First-principles data

Compound  Space group  System  Method  Remark  Result  lab value
ordered Cd0.2Mg0.2Zn0.6O  Cm  -  PBE  -  hole mass (harmonic mean over directions) 0.506 m_e; energy of mixing from CdZn4O5 and CdMg4O5 in the Cm structure -3.982 meV/atom  -
tin titanium oxide (SnTiO4)  P312  -  LDA+U  doubtful: it relaxed to a cell whose proportions differ from the given one's by over 8%  hole mass (harmonic mean over directions) 3.266 m_e  -
aluminum hafnium molybdenum oxide (Al2HfMoO8)  Cm  -  PBEsol  doubtful  hole mass (harmonic mean over directions) 7.705 m_e  -
ordered MgSi0.5Ge0.5O3  R3  -  PBE+D3  doubtful  hole mass (harmonic mean over directions) 2.309 m_e  -
Zn3TeN4  Pmn2_1  -  PBEsol  -  hole mass (harmonic mean over directions) 0.201 m_e  -
indium gallium aluminum arsenide (InGaAlAs3)  Imm2  -  PBEsol  -  hole mass (harmonic mean over directions) 0.087 m_e; shear modulus (Hill average) 34.99 GPa; Young's modulus (Hill average) 89.24 GPa  -
ordered Sn0.25Ge0.25Si0.5O2  Pm  -  r²SCAN  -  hole mass (harmonic mean over directions) 1.385 m_e  -
ε-indium(II) selenide  -  -  PBE+D3(BJ)  doubtful: the gap is so narrow that the bands may be inverted  hole mass (harmonic mean over directions) 0.101 m_e  InSe (gamma-rhombohedral, R3m): hole mass 0.17 m_e (along c, quoted measured value from earlier work)
2H-tungsten(IV) telluride  -  free-standing 2D crystal, 2 layers thick  optB88-vdW  -  hole mass (harmonic mean over directions) 0.433 m_e  -
ordered Si0.5Ge2.5N4  I-4  -  r2SCAN+D3(BJ)  doubtful  hole mass (harmonic mean over directions) 1.449 m_e  -
magnesium titanium tin oxide (Mg2TiSn3O10)  Cm  -  LDA  doubtful  hole mass (harmonic mean over directions) 2.870 m_e  -
CdHgZr2S6  R32  -  SCAN  -  hole mass (harmonic mean over directions) 0.774 m_e  -
InAlS2O  C2  -  WC  doubtful: the gap is so narrow that the bands may be inverted  hole mass (harmonic mean over directions) 0.321 m_e  -
lithium cadmium chloride (Li6CdCl8)  Fm-3m  -  r²SCAN  doubtful  hole mass (harmonic mean over directions) 1.512 m_e  -
Cs2AgGaCl6  P-3m1  -  PBE  doubtful  hole mass (harmonic mean over directions) 4.806 m_e  -
ordered Mg0.2Zn0.8S  R3m  -  PBE  -  hole mass (harmonic mean over directions) 0.477 m_e  -